Compound, Symmetry, Case, Theory, Remark, Result, experiment
BiTaO4, No. 52, -, DFT-HSE06, -, computed smallest direct gap 4.57 eV; density ρ 9.04 g cm⁻³; signed distance to the hull of all other phases (positive above) -34 meV/atom, "BiTaO4 (P-1): band gap = 2.77 eV (powder, UV-visible diffuse reflectance); BiTaO4 (phase not stated): density = 9.149 g/cm³ (from XRD lattice parameters)"
Nd3Au3Sb4, I-43d, -, HSE06+D3, -, volume per atom 23.9 Å³/atom, -
Pb3TiO5, No. 4, -, r2SCANh, -, magnetic moment per atom 0.00 μ_B/atom, -
lautite (CuAsS), Pnma, -, DFT-HSE06, -, computed smallest direct gap 0.95 eV; computed SOC-corrected band gap 0.57 eV, -
ullmannite-type BiIrS, -, -, DFT-r2SCAN, -, heat of formation -0.34 eV per atom, -
alpha-LiAlO2, R-3m, -, "G0W0@r2SCAN, before the exciton", -, "computed QP gap Eg (G₀W₀, no e–h interaction) 10.13 eV", -
orthorhombic LaGaO3, No. 62, O_i center, "the study of a defect (r2SCAN, against HSE06's band edges)", -, "ΔHf of the defect at EF = E_VBM + Eg/2 in its most favorable growth limit 3.09 eV; formation energy of the interstitial with the Fermi level at midgap, referenced to the pure element 1.99 eV", -
Sc3MoN4, No. 13, V_N^{0} center, DFT-r2SCAN, -, vacancy-induced Δμ_tot 1 μ_B, -
monoclinic FeAsO4, -, -, DFT-HSE06, -, magnetic moment per atom 0.00 μ_B/atom, -
Ca3MnV4(PO4)8, No. 12, -, r2SCAN+U, the magnetic order is undecided, magnetic moment per atom 0.00 μ_B/atom, -
YSc3O6, No. 206, -, "G0W0@r2SCAN, before the exciton", -, "computed QP gap Eg (G₀W₀, no e–h interaction) 6.25 eV", -
Mn2FeGe3, Cmmm, (221) surface, DFT-r2SCAN, -, vacuum work function 4.48 eV, -
AgSbSe2, No. 166, (10-14) surface, DFT-r2SCAN, -, surface energy γ 0.22 J m-2, -
brannerite-type MnV2O6, No. 12, -, r2SCAN+rVV10, -, maximum on-site magnetic moment 3.91 μ_B; μ_0M_s 0.00 T; min(E_non-FM) − EFM -1 meV per magnetic atom, -
ZrAuZn, P63/mmc, (0001) surface, DFT-r2SCAN, -, "molecular H2O adsorption energy (DFT, r2SCAN) -1.04 eV", -
cubic pyrochlore Sc2Ge2O7, -, As_Ge center, the study of a defect in HSE06 (with r2SCAN's lattice and size correction), -, donor ionisation energy EC − ED calculated with HSE06 1.40 eV; EA − E_VBM of the defect (HSE06) 4.20 eV; HSE06-calculated depth ΔE of the deepest defect level from the closer of Ec and Ev 1.40 eV, -
rhombohedral BiFeO3, R3c, -, r2SCAN+rVV10, -, density ρ 8.48 g cm⁻³; signed distance to the hull of all other phases (positive above) -2 meV/atom; atomization energy per atom 4.75 eV per atom, "density = 8.31 g/cm³ (polycrystal, pycnometer)"
NaAlTe3, P21/c, (100) surface, "HSE06, as a correction to r2SCAN+rVV10", -, IP (HSE06) 5.39 eV; depth of the HSE06 conduction band minimum below the vacuum level 3.72 eV, -
LuMn2Ga2C, No. 123, -, "a learned potential, on slabs that it relaxed and DFT didn't", -, "mean surface energy γ of the equilibrium morphology (slabs relaxed by ML force field, not by DFT) 1.85 J m-2; area fraction of the dominant facet family in the Wulff shape (MLIP-relaxed slabs, no DFT relaxation) 37 %; equilibrium crystal shape (ECS) flatness (slabs relaxed by ML potential, not DFT) 1.23; elongation of the equilibrium crystal shape from slabs relaxed with a machine-learned potential rather than DFT 1; Wulff particle sphericity Ψ (surface slabs relaxed by a machine-learning force field, not DFT) 0.97", -
Hg2ZnSe3, No. 9, H_i center, the study of a defect in HSE06 (with r2SCAN+rVV10's lattice and size correction), -, "E_f(H_i⁺, EF = E_VBM) from HSE06 referenced to H2(g) 0.63 eV", -
Gd2WO6, No. 19, (120) surface, "HSE06, as a correction to r2SCAN", -, depth of the HSE06 conduction band minimum below the vacuum level 2.83 eV; IP (HSE06) 7.79 eV, -
Pd2Te, No. 62, -, r2SCAN+rVV10, -, density ρ 10.06 g cm⁻³; signed distance to the hull of all other phases (positive above) 27 meV/atom; atomization energy per atom 4.12 eV per atom; density of states at the Fermi level 0.48 per eV per atom, -
CuInSnS4, No. 91, (101) surface, DFT-r2SCAN, may be polar, surface energy γ 0.54 J m-2, -
pyrochlore Ca2Ir2O7, -, (211) surface, r2SCAN+rVV10, -, surface energy γ 1.74 J m-2, -
SmThCN, No. 160, -, DFT-r2SCAN, 4f moments left out, magnetic moment per atom 0.00 μ_B/atom, -
Mn4Fe3Al, No. 47, -, DFT-r2SCAN, the magnetic order is undecided, maximum on-site magnetic moment 3.57 μ_B; μ_0M_s 0.00 T; Fermi-level spin polarization magnitude 0.00 %; min(E_non-FM) − EFM -37 meV per magnetic atom, -
AcTiGe3, No. 194, (0001) surface, DFT-r2SCAN, -, surface energy γ 1.26 J m-2, -
MnAl6, Cmcm, face: (1 1 0), "a learned potential, on slabs that it relaxed and DFT didn't", -, "mean surface energy γ of the equilibrium morphology (slabs relaxed by ML force field, not by DFT) 1.50 J m-2; area fraction of the dominant facet family in the Wulff shape (MLIP-relaxed slabs, no DFT relaxation) 34 %; equilibrium crystal shape (ECS) flatness (slabs relaxed by ML potential, not DFT) 1.04; elongation of the equilibrium crystal shape from slabs relaxed with a machine-learned potential rather than DFT 1.03; Wulff particle sphericity Ψ (surface slabs relaxed by a machine-learning force field, not DFT) 0.98; Wulff area fraction of {110} from slabs relaxed with a machine-learned potential and not with DFT 2 %", -
Ti2Pd5Pt5, No. 12, -, DFT-r2SCAN, -, rigidity modulus 81 GPa; tensile modulus 217 GPa, -
MgGa2GeN4, No. 121, -, DFT-r2SCAN, no self-trapped carrier was found, STH binding energy 0.00 eV, -
TiPt2Cu, No. 139, -, r2SCAN+rVV10, -, rigidity modulus 99 GPa; tensile modulus 260 GPa, -
Cu2ZrSe3, No. 12, (20-1) surface, the study of adsorption in HSE06 (starting from r2SCAN's structures), -, adsorption energy E_ads of O at the HSE06 level 1.54 eV; adsorption energy E_ads of S at the HSE06 level 0.74 eV; ΔΔE_ads(O − S) from HSE06 hybrid DFT 0.80 eV, -